When the Zn3SSe2 (100) surface (Cmc21) (film thickness 11.7 Å) is calculated with PET-OMAD-S+D3(BJ) (machine-learned potential), the surface formation energy is 0.6 J/m².

We ran SCAN on the ordered PbS0.5Se0.5 (110) surface (P4/mmm) (film thickness 12.0 Å) and found that its ionization potential (IP) is 4.5 eV.

We ran DFT (r2SCAN) on the ordered GaSe0.5S0.5 (100) surface (Pmn21) (film thickness 9.3 Å) and found that its E_vac − E_CBM is 4.0 eV.

When substitutional nitrogen on the oxygen site (NO) (4-fold site) in monoclinic HfO2 (P21/c) (1/16 substitution) is calculated with HSE06@PBE, the calculated largest gap near E_F is 3.401 eV, the calculated ε(lowest unoccupied) − ε(highest occupied) is 1.911 eV, the total magnetization of the cell is 1 μB and the maximum site-projected spin moment is 0.231 μB. In experiments on undoped HfO2 (monoclinic, P21/c), the band gap is 6.0 eV (approximate).

We ran SevenNet-l3i5 (machine-learned potential) on TiSiN2O (Cc) and found that its G_H is 42.52 GPa, its Young's modulus E in the Hill approximation is 113.7 GPa and its ν_VRH is 0.337.

We ran DFT (PBEsol) on the ordered Hf0.5Ti0.5S2 (010) surface (Pc) (film thickness 18.6 Å) and found that its ionization potential (IP) is 6.0 eV.

We ran r2SCAN+rVV10 on InGaAlN3 (P3m1) and found that its calculated largest gap near E_F is 1.179 eV and its calculated ε(lowest unoccupied) − ε(highest occupied) is 1.179 eV.

When a neutral missing arsenic atom (VAs) (next to 1 Al and 3 Ga) in ordered Ga0.8Al0.2As (Imm2) (supercell size: 30 atoms) is calculated with DFT (PBEsol), the avg. 1NN radial relaxation around the defect (+ outward, − inward) is -0.259 Å and the maximum displacement of a host atom from its unrelaxed position is 0.577 Å.

We ran DFT (PBE) on Te7Se2 (P1) and found that its volume is 33 A^3/atom.

When LiCo2 (P63/mmc) is calculated with AM05, the near-Fermi-level density of states (DOS, window half-width ≈ 0.4 eV) is 1.022 states/eV per atom, the electron spin polarization in an energy window around E_F is -57.16 % and the maximum site-projected spin moment is 1.574 μB.

When the hexagonal ReB2 (10-10) surface (P63/mmc) (film thickness 10.1 Å) is calculated with PET-OMat-S (machine-learned potential), the surface formation energy is 3.1 J/m².

When a neutral tungsten-on-molybdenum antisite defect (WMo) (site 1 of 2) in ordered Mo0.75W0.25S2 (Imm2) (supercell size: 24 atoms) is calculated with HSE06@PBE, the calculated largest gap near E_F is 1.393 eV and the calculated ε(lowest unoccupied) − ε(highest occupied) is 1.393 eV.

When the B1 BaO (001) surface (film thickness 13.7 Å) is calculated with DFT (r2SCAN), the average nearest-neighbor distance is 2.654 Å, the separation of the film's two opposite outermost atomic planes is 11.03 Å and the shortest interatomic distance d_min is 2.596 Å.

We ran AM05 on the B31 NiSi (100) surface (film thickness 10.3 Å) and found that its near-Fermi-level density of states (DOS, window half-width ≈ 0.2 eV) is 0.412 states/eV per atom.

We ran DFT (r2SCAN) on a neutral S vacancy in a sheet of WS2 (under +1.2% of biaxial strain in its plane, 36-atom cell) and found that its E_vac − E_CBM is 4.4 eV.

When 3R-CuRhO2 is calculated with DFT (PBEsol), the calculated largest gap near E_F is 0.676 eV and the calculated ε(lowest unoccupied) − ε(highest occupied) is 0.676 eV. When CuRhO2 (R-3m) is measured, the band gap is 1.9 eV (3-layer polytype, powder, absorption edge in diffuse reflectance).